Simulation summary

* Li₈WO₆ (R3̄): r²SCAN (remark: doubtful) DOS near E_F (about ±0.4 eV) 0.440 states/eV per atom
* PtZrTiS6, sheet, +3% biaxial strain in its plane: GGA-PBE electron affinity (EA) 5.3 eV
* wurtzite CuCl (P6₃mc): GGA-PBEsol formation enthalpy -0.4 eV/atom; vs observed: CuCl (zincblende, F-43m): formation enthalpy -134.7 kJ/mol (298 K)
* GeSiO₄ (F4̄3m): PBE+SOC m_e* 0.49 m0
* cubic Laves phase MgZn₂, relaxed from Fd-3m: r²SCAN DOS near E_F (about ±0.2 eV) 0.207 states/eV per atom
* NbAs (I4₁md): SevenNet-0 (machine-learned potential) average volume per atom 18 Å3/atom; vs observed: volume 17.39 Å³/atom (diffraction)
* SrPbZr₂O₆ (I4̄2m), (001) in-plane biaxial strain of +3%, no out-of-plane cell relaxation: MACE-MPA-0 (machine-learned potential) lowest ω_opt(Γ) (< 0 if imaginary) -97.63 cm^-1
* Ti₃GeO₈ (P2), cell parameters taken from Sn₃GeO₈: PBEsol+U hole effective mass (harmonic mean over directions) 2.116 m0
* SrCa2Pd3O6 (Cmmm): MACE-MPA-0 (machine-learned potential) lowest ω_opt(Γ) (< 0 if imaginary) -142.0 cm^-1
* InGaB₂N₄ (P4̄2m): PET-OMAD-S+D3(BJ) (machine-learned potential) formation enthalpy -0.4 eV/atom
* ideal β-cristobalite SiO₂: HSEsol calculated lowest direct bandgap 7.250 eV; vs observed: SiO2 (P42/mnm): optical gap 8.75 eV (single crystal, 290 K, optical absorption threshold)
* Cd₄SSeTe₂ (P3m1), (0001) in-plane biaxial strain of +0.75%: WC energy relative to the unstrained structure 0.232 meV/atom, direction-averaged in-plane stress σ_ip (positive for tension) 0.534 GPa
* Al₃P₂As (Imm2), -1% uniaxial strain parallel to [001]: AM05 energy relative to the unstrained structure 0.520 meV/atom, longitudinal stress in uniaxial tension (+) or compression (−) -0.771 GPa
* WTiO₄ (P6̄m2): LDA (remark: doubtful: it includes the strain energy of another functional's geometry) formation enthalpy -2.6 eV/atom
* beta-LiAl: GGA-PBEsol DOS near E_F (about ±0.2 eV) 0.189 states/eV per atom, avg. Fermi velocity v_F 5.450 10⁵ m/s
* SnPtS4, sheet, on the lattice of SnPtSe4: WC calculated bandgap 1.4 eV
* FeNi5 (P-3m1): PET-OMat-S (machine-learned potential) formation enthalpy 0.0 eV/atom
* wurtzite SiGe (P63mc): GW (G₀W₀@LDA) calculated bandgap 0.8 eV; vs observed: Si0.5Ge0.5 (alloy, amorphous): optical gap 1.45 eV (film, hydrogenated a-Si,Ge:H, about 50 at.% Ge, glow discharge, Tauc plot)
* PbSnO3 (I4/m), -3% biaxial strain in the (001) plane: r2SCANh calculated lowest direct bandgap 2.803 eV; vs observed: unstrained PbSnO3 (Fd-3m): band gap 2.8 eV (powder, UV-vis diffuse reflectance)
* SnSSe, atomically thin sheet: GGA-PBEsol calculated bandgap 0.9 eV
* GeBiSb₃S₇ (P3m1), pressurized to 1 GPa: rVV10 volumetric change -2.325 %
* HfTa₂C₂Si (P3̄m1), pressurized to 10 GPa: r²SCAN unit-cell edge length a 3.119 angstrom, cell parameter along the c axis 9.213 angstrom, mass density 12.68 g/cm^3, mean nearest-neighbour distance 2.265 angstrom, minimum distance from Ta to its nearest neighbors 2.148 angstrom, distance from Ta to its farthest first-shell neighbor 2.148 angstrom
* LiIn (Pm3̄m): GGA-PBE average volume per atom 20 Å3/atom; vs observed: LiIn (Fd-3m): volume 19.53 Å³/atom (diffraction)
* RuNbO4 (Cmmm), +2.25% shear strain between [100] and [001]: MACE-MPA-0 (machine-learned potential) energy relative to the unstrained structure 1.330 meV/atom, σ_shear 1.629 GPa